LDA run on CuGeP₂ [I4̄2d], (001) in-plane biaxial strain of +1% finished: N(E) within ~0.2 eV of EF = 0.476 states/eV per atom, energy relative to the unstrained structure = 0.989 meV/atom, ⟨σ∥⟩ (tension positive) = 0.998 GPa
r2SCAN run on ordered Ba₀.₅Sr₀.₅Mg₂ [Imm2] finished: ΔHf = -0.04 eV/atom
PET-OMat-S (machine-learned potential) run on ZnTiN₂ (zinc titanium nitride) [I4̄2d] finished: frequency of the lowest Γ-point optical mode (negative values denote imaginary frequencies) = 149.1 cm⁻¹
HSE06 run on MoWSi4 [Cmmm], on the lattice of MoWGe4 finished: frequency of the lowest Γ-point optical mode (negative values denote imaginary frequencies) = 144.0 cm⁻¹
r2SCAN run on Mg₃Sr [Fm3̄m] finished: longitudinal wave speed cL in a polycrystal = 4.578 km/s, polycrystalline transverse sound velocity = 2.581 km/s, Debye characteristic temperature from elastic data = 280.9 K
HSE03 run on Tl₃AsSe₃ (thallium arsenic selenide) [R3m], under 1 GPa (remark: without LO-TO splitting) finished: ω_max(Γ) = 248 cm⁻¹
HSE06 run on TaW₃ [P2/m] finished: computed electronic band gap = 0.00 eV
PBEsol run on Bi2AsS [R-3m] finished: elastic modulus C44 = 32.21 GPa
PBEsol run on EuAg₂Zn₂ [I4/mmm] finished: incompressibility = 68 GPa
HSE06 run on La5YMo2O12 [P1] (remark: not the ground state) finished: me* = 1.81 m₀
r2SCAN run on ordered Zr₀.₅Ti₀.₅CoCuIn [P4̄m2], (110) in-plane biaxial strain of -0.8% finished: perpendicular strain ε⊥ along the (110) normal = 1.048 %
PET-OMat-S (machine-learned potential) run on NaCaLuH₆ [P6̄], under 5 GPa (remark: without LO-TO splitting) finished: ω_max(Γ) = 1302 cm⁻¹
r²SCAN+D3(BJ) run on ordered Al₀.₇₅Ga₀.₂₅N [P4̄3m] finished: computed electronic band gap = 4.05 eV; vs experimental value: Al0.75Ga0.25N (alloy, P63mc): band gap 5.2 eV (film, doped, 295 K, photoluminescence)
PBEsol run on TiCu2Al [P4mm] (remark: without LO-TO splitting) finished: ω_max(Γ) = 312 cm⁻¹
PET-OMat-S (machine-learned potential) run on ordered Ba₀.₅Sr₀.₅AuP [Imm2] finished: incompressibility = 58 GPa
HSE06 run on gamma-Ge3N4 [Fd-3m] finished: computed electronic band gap = 3.44 eV
PBEsol run on Cu₅Sn [C2/m], in the Pt₅Sn lattice finished: frequency of the lowest Γ-point optical mode (negative values denote imaginary frequencies) = 22.35 cm⁻¹
HSE06 run on HgZn₅Se₆ [P3m1], in the HgZn₅S₆ lattice finished: computed Eg (direct) = 1.717 eV
DSH run on ordered Ba₀.₂₅Ca₀.₇₅O [Cmmm] finished: computed Eg (direct) = 5.892 eV
PBEsol on HSE06 bands + SOC run on ordered Si₀.₅Ge₀.₅ [R3̄m], (0001) in-plane biaxial strain of -0.75% finished: mean mobility of electrons over crystal directions at room temperature = 1141 cm²/Vs, average electron mobility in the strained plane at room temperature = 1098 cm²/Vs, electron mobility μ⊥ (perpendicular to the strained plane, T = 300 K) = 1228 cm²/Vs
PBEsol run on SrMoO₄ (strontium molybdate) [I4₁/amd] finished: frequency of the lowest Γ-point optical mode (negative values denote imaginary frequencies) = 64.15 cm⁻¹, mean κ_lat (T = 300 K) = 3.211 W/m·K, lattice contribution to the thermal conductivity normal to the c axis at room temperature = 2.804 W/m·K, lattice thermal conductivity in the c direction at room temperature = 4.027 W/m·K, isotropic average of the lattice thermal conductivity tensor at room temperature in the absence of isotopic disorder = 3.226 W/m·K; vs experimental value: SrMoO4 (I41/a): thermal conductivity 4.16 W/(m K) (along c, 295 K, quoted from Flournoy and Brixner 1965), thermal conductivity 4.2 W/(m K) (in the basal plane, 300 K); SrMoO4 (scheelite, I41/a): thermal conductivity 0.041 W/(cm K) (single crystal, along c)
PBEsol run on PdCuSb₂ [P3̄m1], in the PdAuSb₂ lattice finished: product of resistivity and electron mean free path in the ab plane = 10.76 10⁻¹⁶ Ω m², ρλ figure of merit for c-axis transport = 14.78 10⁻¹⁶ Ω m²
PET-OMat-S (machine-learned potential) run on CrAlH6 [R-3] finished: ΔHf = 0.12 eV/atom
PBEsol run on AuPt₂Zn [P4/mmm] finished: Debye characteristic temperature from elastic data = 250.1 K